Simulation summary

cubic spinel CdCr2O4 by rVV10 (remark: without LO-TO splitting) -> highest optical phonon frequency at Γ 648 1/cm [observed: highest zone-centre phonon = 647 cm⁻¹ (cubic spinel, single crystal, 290 K, Raman scattering)]
ZrSnS3 [Pnma, #62] by SCAN (remark: without LO-TO splitting) -> highest optical phonon frequency at Γ 334 1/cm [observed: highest zone-centre phonon = 331.5 cm⁻¹ (single crystal, 5 K, Raman)]
CdSiP2 [I-42d] by HSEsol (remark: without LO-TO splitting) -> highest optical phonon frequency at Γ 499 1/cm
Sc3CrO6 [R-3, #148] by r2SCAN+U, harmonic (remark: without LO-TO splitting) -> highest optical phonon frequency at Γ 698 1/cm